Simulation summary

GGA-PBEsol gives ordered Hf0.25Ti0.75O2 (space group No. 71) a computed Eg of 1.98 eV.
WC predicts that the body-centered cubic niobium(110) surface (11.7 Å film) has a computed Eg of 0.00 eV. Measurements on bulk Nb (Im-3m) find a band gap of 0 eV (a metal, no gap).
HSE06+D3(BJ) predicts that wurtzite gallium phosphide (space group No. 186) has a computed Eg of 2.08 eV. In the lab, GaP (P63mc) shows a band gap of 2.19 eV (nanostructure, film, 10 K, photoluminescence excitation).
HSE predicts that the GaAlPSb(11-20) surface (space group No. 156) (8.2 Å film) has a computed Eg of 1.84 eV.
HSE06@PBE predicts that the SnGeSeTe(11-20) surface (space group No. 160) (8.4 Å film) has a computed Eg of 1.22 eV.
DFT-LDA gives the (100) surface of VMoCo2Si2 (space group Pmn21) (3.5 Å film) a computed Eg of 0.00 eV.
PBE+D3(BJ) predicts that ordered InTe0.5Se0.5 (space group No. 8) has a computed Eg of 0.21 eV.
DFT-LDA predicts that IrSi2 (space group No. 225) has a computed Eg of 0.00 eV.
PBE0@PBE predicts that YNbO4 (space group P21) has a computed Eg of 5.54 eV. In the lab, YNbO4 (monoclinic fergusonite, C2/c) shows a band gap of 4.56 eV (powder, 300 K, diffuse reflectance).
DFT-LDA predicts that a sheet of TaNbMo2O11 (space group R3m) (1 layer) has a computed Eg of 2.32 eV.
HSE06@PBE gives a 2D form of ordered Sn0.5Ge0.5Se (space group No. 26) (1 layer) a computed Eg of 1.55 eV.
PBE0 predicts that HfZr2TiO8 (space group No. 121) has a computed Eg of 5.88 eV.